Calculated properties

Task: estimate the MS2 result for rhombohedral NaBrF2 (R-3m).
Answer: calculated direct gap E_g,dir 3.717 eV

Experimentally, SnSe2 (P-3m1) has a smallest direct gap of 1.97 eV (CdI2 type, single crystal, 77 K, allowed direct transitions, optical absorption edge).
Task: estimate the B3LYP result for 1T-SnSe2 (P-3m1).
Answer: calculated direct gap E_g,dir 1.878 eV

When Mg0.5Zn0.5O (alloy, P63mc) is measured, the band gap is 4.5 eV (film).
Q: What does PBEsol+D3(BJ) give for trigonal ordered Mg0.5Zn0.5O (P3m1) ((0001) biaxial strain, ε_∥ = -2.25%, ε_⊥ = 0)?
A: The calculated direct gap E_g,dir is 1.953 eV.

Task: estimate the SCAN result for trigonal W2Mo2S3Se5 (P3m1).
Answer: calculated direct gap E_g,dir 1.135 eV

Q: What does HSE06@PBE give for orthorhombic Mg5CdO6 (Cmmm) (at 5 GPa)?
A: The calculated direct gap E_g,dir is 5.389 eV.

Measurements on BiSbSe2Te (alloy, R-3m) find a band gap of 0.26 eV (5 K, onset of infrared transmittance).
Task: estimate the DFT-HSE06 result for BiSbSe2Te (P2/m).
Answer: calculated direct gap E_g,dir 0.656 eV

Q: What does HSE06@PBE give for orthorhombic Na6Cl5I (Cmmm) (+1% biaxial strain parallel to (001))?
A: The calculated direct gap E_g,dir is 5.643 eV.

Q: What does DFT-PBE give for orthorhombic Ag5PS4Cl2 (Amm2)?
A: The calculated direct gap E_g,dir is 1.619 eV.

Q: What does PBE0@PBE give for tetragonal Na2TaNbO6 (P4/mmm) ((001) biaxial strain, ε_∥ = -4.5%, ε_⊥ = 0)?
A: The calculated direct gap E_g,dir is 4.837 eV.

As measured, unstrained SiC (cubic, F-43m) has a smallest direct gap of 6.0 eV (300 K).
Task: estimate the PBE0@PBE result for 2H-SiC (-1.5% biaxial strain parallel to (0001)).
Answer: calculated direct gap E_g,dir 5.958 eV

Q: What does PBE0 give for monoclinic W3MoSe7Te (Cm) (+2.25% shear, axes [001] and [010])?
A: The calculated direct gap E_g,dir is 2.334 eV.

Q: What does DFT-PBE give for Ge3Si3N8 (Pm) (+1.2% biaxial strain in the (100) plane)?
A: The calculated direct gap E_g,dir is 2.938 eV.